Simulation summary

1. Cu4TiTe4 in I-42m, +0.75% uniaxial strain along [110]: HISS+SOC calculated band gap 1.6 eV
2. SnGe3Si6 in I-4m2, No. 119: HISS calculated band gap 1.1 eV
3. KSrIrH6 in F-43m, No. 216: HSE12 calculated minimum vertical band gap 5.019 eV
4. Al4PtNi in P2/m: PET-OMat-S (machine-learned potential) cell volume per atom 14 Å3/atom
5. CsNa2SbSe3S in Cm: PBEsol mean electronic dielectric constant ε∞ 4.573, static refractive index n(0) averaged over directions 2.139
6. LaScSb in I4/mmm, No. 139: r2SCAN cell volume per atom 29 Å3/atom
7. HfZrNi4B4 in Cmmm: PBEsol+DMFT maximum dynamically screened moment of a d shell in the paramagnetic state 0.085 μB, largest equal-time local magnetic moment of any d shell 1.075 μB, quasiparticle mass enhancement factor m*/mb 1.202
8. HgPb2ZnTe4 in C2/m, No. 12: SOGGA calculated band gap 0.0 eV
9. LaYMn2Fe2P4 in C222, No. 21: SCAN calculated band gap 0.0 eV
10. Ti2SiGe3 in Amm2, No. 38, with the lattice vectors of Mo2SiGe3: PBEsol density of states within about 0.2 eV of the Fermi energy 0.809 states/eV per atom, direction-averaged ωp 5.712 eV, (ρλ)_avg over directions 7.939 10⁻¹⁶ Ω m²
11. SnHf2SiO8 in Cmmm, on the lattice of SnGe2SiO8: LDA calculated band gap 2.4 eV
12. ScGa2AlN4 in P-4m2, -2% biaxial strain in the (110) plane: r2SCAN cell volume per atom 12 Å3/atom
13. Ga2SeTe2 in Cc, No. 9, (010)-plane biaxial strain: -1%: r2SCAN length of lattice vector a 12.33 Å, b-axis length 7.143 Å, c 7.892 Å, ρ_calc 5.264 g cm⁻³, ⟨dNN⟩ 2.470 Å, smallest first-neighbour distance of gallium 2.353 Å
14. MoO3 (molybdic oxide) in P63, No. 173, (10-10)-plane biaxial strain: -2.4%: r2SCAN calculated minimum vertical band gap 2.778 eV; vs expt.: MoO3 (orthorhombic alpha-MoO3, Pnma): smallest direct gap 3.2 eV (nanostructure, diffuse reflectance spectroscopy)
15. Zn3SSeTe in Imm2, No. 44: r2SCAN lowest zone-center optical phonon frequency (negative if imaginary) 59.09 cm⁻¹
16. Ti2InN in P63/mmc: MACE-MPA-0 (machine-learned potential) formation energy per atom -1.1 eV/atom
17. CsICl2 (caesium dichloroiodide) in P63/mmc, No. 194: HSE06 formation energy per atom -1.2 eV/atom; vs expt.: CsICl2 (R-3m): formation enthalpy -511 kJ/mol, or -1.324 eV/atom (powder, reaction calorimetry with aqueous silver nitrate)
18. BaPdO3 in P6322, No. 182: HSE06 formation energy per atom -1.5 eV/atom
19. TiSeTe in P-3m1, No. 164, with the lattice vectors of HfSeTe: HSE06+D3(BJ) (remark: doubtful) density of states within about 0.2 eV of the Fermi energy 0.274 states/eV per atom
20. Hg3Sb2I2 in P-1, No. 2: rVV10 (remark: doubtful: it relaxed to a cell whose proportions differ from the given one's by over 8%) cell volume per atom 37 Å3/atom
21. HfNbRuZn in I4/mmm, +2.25% shear strain between [001] and [110]: r2SCAN ⟨dNN⟩ 2.742 Å, smallest first-neighbour distance of ruthenium 2.719 Å, d_max from Ru to its first coordination shell 2.785 Å
22. Cd3ZnSTe3 in R3m, No. 160, (11-20)-plane biaxial strain: +3%: PBEsol (remark: without LO-TO splitting) ω_max(Γ) 252 cm⁻¹
23. Hf2ZrCu in P4/mmm, No. 123: r2SCAN formation energy per atom -0.1 eV/atom
24. ilmenite-type ZnSnO3 in R-3, +3% biaxial strain in the (0001) plane: r2SCAN lowest zone-center optical phonon frequency (negative if imaginary) 105.0 cm⁻¹, mean electronic dielectric constant ε∞ 4.455, static refractive index n(0) averaged over directions 2.111
25. GaBNP in P3m1, No. 156, at a pressure of 6 GPa: r2SCAN (V − V0)/V0 -3.219 %
26. Sr2Cu2MgO2S2 in I4/mmm, No. 139: AM05 (remark: doubtful) hole effective mass (harmonic mean over directions) 0.754 m₀
27. ZrTi3N4O2 in Amm2, No. 38: LDA (remark: doubtful) effective mass of electrons 0.26 m₀
28. InSeS in P21/c: PBEsol vt (polycrystal) 1.757 km s⁻¹, θD from elastic constants 197.8 K
29. Cu3Sn2Pb in R32, No. 155, with the lattice vectors of Ir3Sn2Pb: r2SCAN ⟨dNN⟩ 2.685 Å, average distance from the Cu site to its 8 nearest neighbors 2.753 Å
30. KAgZn3O4 in Cm, No. 8: HSE06 (remark: without LO-TO splitting) ω_max(Γ) 603 cm⁻¹
31. Rb2H2S in I4/mmm, No. 139: PET-OMAD-S (machine-learned potential) second-order elastic constant C44 8.75 GPa, isotropic Poisson ratio (VRH) 0.181, polycrystalline longitudinal sound velocity 3.557 km s⁻¹, vt (polycrystal) 2.221 km s⁻¹, θD from elastic constants 258.5 K
32. NbSb4 in C2/c, No. 15: PBEsol+SOC calculated band gap 0.0 eV